## Co2CaGe2 (space group No. 139)
PBEsol results
volume: 15.7 Å³/atom

## Fe4HfSc (space group No. 216), ε_biax = +3% in the (110) plane
PBEsol results
volume: 13.9 Å³/atom

## CdSiN2 (space group R3m)
PBE+D3 results
volume: 12.4 Å³/atom

## Ba2TiSnO6 (space group P4/mmm), +0.8% biaxial strain in the (001) plane
SCAN results
volume: 13.5 Å³/atom

## LaOI (space group No. 129)
PBEsol results
volume: 25.9 Å³/atom
experiment: volume 26.12 Å³/atom (diffraction)

## GaCu3N (space group No. 221)
PBEsol results
Poisson's ratio (Hill average): 0.392
longitudinal speed of sound in a polycrystal: 4.954 km/s
transverse speed of sound in a polycrystal: 2.088 km/s
elastic Debye temperature: 306.9 K

## HfZrS4 (space group P-3m1), +3% biaxial strain in the (0001) plane
PBE+D3(BJ) results
remark: doubtful
static dielectric constant: 34.9

## Al3ScN4 (space group No. 221), P = 4 GPa
PBE0 results
calculated smallest direct gap: 4.139 eV

## Mo2Nb2S3Se5 (space group No. 156)
GFN1-xTB (tight binding) results
density of states within about 0.4 eV of the Fermi level: 0.521 states/eV per atom

## OsWP4 (space group No. 8)
PBE results
mean distance from the Os site to its 7 nearest neighbours: 2.462 Å

## MgLu2Al (space group Fm-3m)
r²SCAN+rVV10 results
elastic constant C44: 74.69 GPa
Poisson's ratio (Hill average): 0.224
longitudinal speed of sound in a polycrystal: 4.070 km/s
transverse speed of sound in a polycrystal: 2.427 km/s
elastic Debye temperature: 281.9 K

## RuCrCN (space group P63mc)
revTPSS results
density of states within about 0.2 eV of the Fermi level: 0.705 states/eV per atom

## GaAg2 (space group No. 189)
PET-OMat-S (machine-learned potential) results
volume: 17.3 Å³/atom

## Sn6Mn6Mg (space group No. 191), FM state
revPBE results
calculated band gap: 0.00 eV

## VGaC2 (space group No. 156), +3.6% (0001) biaxial strain, out-of-plane dimension fixed
PBEsol results
density of states within about 0.2 eV of the Fermi level: 0.314 states/eV per atom
energy relative to the unstrained cell: 40.28 meV/atom
mean in-plane stress, positive in tension: 14.64 GPa

## Al2SeS (space group No. 156), ε_biax = -0.8% in the (0001) plane
PBE+D3(BJ) results
lowest optical phonon at the zone centre (negative if imaginary): 22.35 cm⁻¹